Computed values

BaLaAl2Ge2 (P-3m1), (11-20) surface, 8.6 Å thick film; HSE06 hybrid DFT (remark: doubtful: it includes the strain energy of another functional's geometry); surface energy γ 0.87 J/m²
Au8Ag2InGa (C2/m); PET-MAD-S 1.6 (machine-learned potential); E_form -0.06 eV per atom
MnFe2Ni3 (Amm2); DFT (PBEsol); electronic density of states near the Fermi level (within about 0.2 eV) 1.375 states/eV per atom; spin polarization near the Fermi level -2.52 %; largest local magnetic moment (spin contribution) 2.665 μB
Pd3S2 (R32), (10-11) surface, 4.4 Å thick film; HSE06 hybrid DFT (remark: doubtful); electron work function 5.00 eV
KN3 (R-3m), (11-20) surface, 4.1 Å thick film; r2SCAN+rVV10 (remark: doubtful: it includes the strain energy of another functional's geometry); surface energy γ 0.20 J/m²
MnRu2Sb (Fm-3m); revTPSS; electronic density of states near the Fermi level (within about 0.4 eV) 0.560 states/eV per atom; spin polarization near the Fermi level 90.15 %; largest local magnetic moment (spin contribution) 3.492 μB [expt.: ordered moment 4.4 μB (for Mn, neutron diffraction)]
Ti4NbAl11 (P4mm), Hf substituting for Nb, 1 in 4; r2SCAN meta-GGA; electronic density of states near the Fermi level (within about 0.4 eV) 0.403 states/eV per atom
FeTi2Si2 (C2/m); PET-OMat-S (machine-learned potential); Hill shear modulus 88.31 GPa; aggregate Young's modulus Y (VRH) 223.9 GPa; Poisson's ratio from the Hill-averaged bulk and shear moduli 0.268; longitudinal wave velocity of the polycrystalline aggregate 7.523 km/s; polycrystalline shear wave velocity 4.238 km/s; Debye temperature (elastic) 582.0 K
Ga2Te5 (I4/m), (101) surface, 15.4 Å thick film; N12-SX; IP 5.36 eV
SmTlS2 (R-3m); DFT (PBEsol); electronic density of states near the Fermi level (within about 0.4 eV) 1.873 states/eV per atom; spin polarization near the Fermi level 94.53 %; largest local magnetic moment (spin contribution) 5.251 μB
CaZn4Al2 (I4/mmm), Ga_Al defect, substitution level 1/8; r2SCAN meta-GGA; a 6.809 Å; lattice parameter c 5.156 Å; doped-site bond distance d_avg, averaged over the 10 nearest neighbours 2.766 Å; ΔV/V (per-atom volumes) 0.330 %
WRu2Si (P4/mmm), (110) surface, 8.1 Å thick film; r2SCAN meta-GGA; electron work function 4.69 eV
ScAlO3 perovskite (Pnma), (100) surface, 5.2 Å thick film; HISS; calculated direct gap Eg,dir 5.370 eV
GeSi15 (R3); HSE06 hybrid DFT (remark: doubtful); electronic density of states near the Fermi level (within about 0.4 eV) 0.046 states/eV per atom
PdNi3 (R-3m), (11-20) surface, 5.1 Å thick film; DFT (PBEsol); surface energy γ 2.29 J/m²
Ba4Ca4ZnCd3 (Cm); DFT (PBEsol); E_form -0.17 eV per atom
Ti2Pd3 (C2/m), Ag substituting for Ti, 1 in 12; HSE06 hybrid DFT (remark: doubtful); electronic density of states near the Fermi level (within about 0.4 eV) 0.468 states/eV per atom
RuCoCuAl (F-43m), (110) surface, 6.1 Å thick film; MACE-MPA-0 (machine-learned potential) (remark: doubtful: the cell's symmetry or starting geometry may have kept it from a lower structure); surface energy γ 1.96 J/m²
TiW2NbO8 (Cmmm); DFT (PBEsol); E_form -2.41 eV per atom
SrMgCuF8 (Cm); r2SCAN meta-GGA (remark: doubtful: it includes the strain energy of another functional's geometry); E_form -2.69 eV per atom
TlAlPo2 (I4/mcm), (101) surface, 8.1 Å thick film; DFT (PBEsol); surface energy γ 0.39 J/m²
Ca2LaY (P4mm); HSE12s+SOC; electronic density of states near the Fermi level (within about 0.2 eV) 1.295 states/eV per atom; average electron speed at the Fermi level 1.831 10⁵ m/s
Ni2ZrGe2 (P4/nmm), (100) surface, 7.6 Å film; TM; electronic density of states near the Fermi level (within about 0.2 eV) 0.716 states/eV per atom
ScGaSi2O7 (C2); SevenNet-l3i5 (machine-learned potential); Hill shear modulus 67.88 GPa; aggregate Young's modulus Y (VRH) 178.0 GPa; frequency of the highest optical mode at Γ in the computed cell 1092 cm-1; Poisson's ratio from the Hill-averaged bulk and shear moduli 0.311; longitudinal wave velocity of the polycrystalline aggregate 8.048 km/s; polycrystalline shear wave velocity 4.214 km/s